Computed values

Crystal  Space group  Case  observed  Theory  Remark  Result
trigonal Hg5Se4Te  P3m1, #156  uniaxial strain ∥ [0001]: -0.5%  -  HSE06  -  calculated bandgap energy 0.00 eV
AlAs  Cmcm  -  AlAs (F-43m): volume 22.67 Å³/atom (diffraction)  SG4  -  atomic volume 17.9 Å3/atom
CaB4O7  Cmcm  -  -  PBEsol  -  directionally averaged hole effective mass (harmonic mean) 2.724 m_0; Voigt–Reuss–Hill shear modulus 112.5 GPa; aggregate Young's modulus Y (VRH) 282.4 GPa; Poisson's ratio (Voigt–Reuss–Hill average) 0.255; isotropic aggregate VP 10.22 km s⁻¹
tetragonal AlAu5  P4/mmm, #123  -  -  HISS  -  N(E) within ~0.2 eV of EF 0.223 states/eV per atom
CuPS3  P42/mnm  -  -  r²SCAN  -  directionally averaged hole effective mass (harmonic mean) 1.305 m_0
trigonal Al4In2As5P  P3m1, #156  -  -  PET-MAD-S 1.6 (machine-learned potential)  -  heat of formation -0.52 eV per atom
monoclinic Li2RbTlTeSe  Pm, #6  -1.5% biaxial strain parallel to (001)  -  PBEsol  -  cell length a 7.548 Å; unit cell dimension b 4.550 Å; lattice parameter c 18.68 Å; ρ_calc 5.283 g/cm3; mean nearest-neighbour distance 2.860 Å; smallest first-neighbour distance of tellurium 2.743 Å
monoclinic CoCaS2O8  C2/m, #12  uniaxial strain ∥ [100]: -1%  -  r²SCAN  -  net magnetic moment μ 0.25 μB per atom
trigonal InPd6Gd2  P-3m1, #164  -  -  SOGGA  doubtful  N(E) within ~0.2 eV of EF 0.387 states/eV per atom
orthorhombic GaCoMgO4  Imma, #74  -  -  r²SCAN  -  directionally averaged hole effective mass (harmonic mean) 2.742 m_0; optical transition energy (median) 5.869 eV
triclinic C18H14O2Se2  P-1, #2  -  -  HSE06+D3(BJ)  -  calculated min. direct gap 1.521 eV
orthorhombic CoFeIr8  Cmmm, #65  -  -  PBEsol  -  N(E) within ~0.2 eV of EF 1.017 states/eV per atom; spin polarization ratio near the Fermi energy 2.96 %; highest spin moment of any atom 2.248 Bohr magnetons